DFT results

Q: What does DFT-PBEsol give for Si2CO6 in C222?
A: The atomic volume is 11.6 Å3/atom.

Task: estimate the DFT-PBE result for hematite (Fe2O3) ((0001) in-plane biaxial strain of +3%).
Answer: atomic volume 10.5 Å3/atom
In the lab, unstrained Fe2O3 (R-3c) shows a volume of 10.06 Å³/atom (diffraction).

Task: estimate the DFT-PBEsol result for tetragonal Mn-Fe-Pd-Ni compound MnFePd3Ni3 in P-4m2.
Answer: atomic volume 12.5 Å3/atom

Q: What does MACE-MPA-0 (machine-learned potential) give for orthorhombic GeSi4C4Sn in Imm2 ((001) in-plane biaxial strain of +2%)?
A: The atomic volume is 13.4 Å3/atom.

Task: estimate the SevenNet-0 (machine-learned potential) result for MgZn2O3 in Cmc21 (-3% uniaxial strain along [010]).
Answer: atomic volume 12.2 Å3/atom

Task: estimate the DFT-PBEsol result for hexagonal niobium tungsten molybdenum carbide (NbW4MoC6) in P-6m2.
Answer: atomic volume 10.4 Å3/atom

Q: What does DFT-PBEsol give for PtSb4 in Ccce?
A: The atomic volume is 24.7 Å3/atom.

Task: estimate the PET-OMAD-S (machine-learned potential) result for tetragonal ordered SnS0.25Se0.75 in P4/mmm.
Answer: atomic volume 25.7 Å3/atom

Task: estimate the PBE+D3(BJ) result for TiSn2S3Se3 in P3m1.
Answer: atomic volume 22.6 Å3/atom

Task: estimate the revPBE+D3(BJ) result for rhombohedral potassium bismuth oxide (KBiO2) in R-3m.
Answer: atomic volume 17.5 Å3/atom
Experiment gives KBiO2 (C2/c) a volume of 18.92 Å³/atom (diffraction).

Q: What does PET-OMat-S (machine-learned potential) give for orthorhombic indium gallium thallium antimonide (In2Ga3TlSb6) in Pmm2?
A: The atomic volume is 33.6 Å3/atom.

Q: What does DFT-PBE give for In2SbAs in P-4m2?
A: The atomic volume is 33.0 Å3/atom.

Q: What does DFT-PBEsol give for HfZr3S8 in Pm?
A: The atomic volume is 19.6 Å3/atom.

Task: estimate the SevenNet-0 (machine-learned potential) result for B20 RuGe in P213 (-2% biaxial strain in the (111) plane).
Answer: atomic volume 14.4 Å3/atom

Task: estimate the PET-OMAD-S (machine-learned potential) result for Si3CGe2 in I-4m2.
Answer: atomic volume 16.9 Å3/atom

Q: What does PBE+D3(BJ) give for Janus SnSSe in P3m1 ((0001) in-plane biaxial strain of +0.8%)?
A: The atomic volume is 24.2 Å3/atom.

Q: What does DFT-PBEsol give for rhombohedral potassium cadmium phosphide (K4CdP2) in R-3m?
A: The atomic volume is 35.1 Å3/atom.

Q: What does PET-MAD-S 1.6 (machine-learned potential) give for trigonal Au-Cu-Sn compound AuCuSn2 in P-3m1 ((0001) in-plane biaxial strain of -0.8%)?
A: The atomic volume is 20.5 Å3/atom.

Q: What does DFT (LDA) give for tetragonal Cu3F2Br4 in I4/mmm?
A: The atomic volume is 21.2 Å3/atom.

Task: estimate the DFT (LDA) result for Mg2PtO4 in Imma.
Answer: atomic volume 10.8 Å3/atom

Task: estimate the MACE-MPA-0 (machine-learned potential) result for Pb2SnHf3O9 in P-3m1.
Answer: atomic volume 14.4 Å3/atom

Q: What does vdW-DF-C09 give for B20 PtAl in P213 (at a pressure of 12 GPa)?
A: The atomic volume is 13.9 Å3/atom.

Task: estimate the SevenNet-l3i5+D3(BJ) (machine-learned potential) result for tetragonal HfZrGe2O8 in I-4.
Answer: atomic volume 10.5 Å3/atom

Q: What does DFT-r2SCAN give for tetragonal barium strontium titanium oxide (BaSrTi2O6) in P4/mmm?
A: The atomic volume is 12.4 Å3/atom.

Task: estimate the PET-OMat-S (machine-learned potential) result for orthorhombic lanthanum yttrium ruthenium silicide (LaYRu6Si4) in Pmmm ((010) in-plane biaxial strain of -3%).
Answer: atomic volume 16.0 Å3/atom

Q: What does optB88-vdW give for hexagonal NbWS2Se2 in P-6m2 ((0001) in-plane biaxial strain of +1%)?
A: The atomic volume is 20.8 Å3/atom.

Task: estimate the DFT-PBE result for trigonal hafnium niobium molybdenum nitride (Hf2NbMoN4) in P3m1 ((0001) in-plane biaxial strain of -1.6%).
Answer: atomic volume 11.0 Å3/atom

Task: estimate the PET-OMat-S (machine-learned potential) result for Mo7CrN8 in Cm.
Answer: atomic volume 9.9 Å3/atom

Task: estimate the DFT-PBEsol result for rhombohedral KLiTaNbO6 in R3.
Answer: atomic volume 13.1 Å3/atom

Task: estimate the DFT-PBEsol result for GaAl6As5Sb2 in R3m (+0.8% biaxial strain in the (0001) plane).
Answer: atomic volume 24.9 Å3/atom

Q: What does MACE-MPA-0 (machine-learned potential) give for HfZrTiS6 in P3m1?
A: The atomic volume is 17.7 Å3/atom.

Task: estimate the GFN1-xTB (tight binding) result for SnSiGe2 in P-4m2 (+3.6% uniaxial strain along [001]).
Answer: atomic volume 25.7 Å3/atom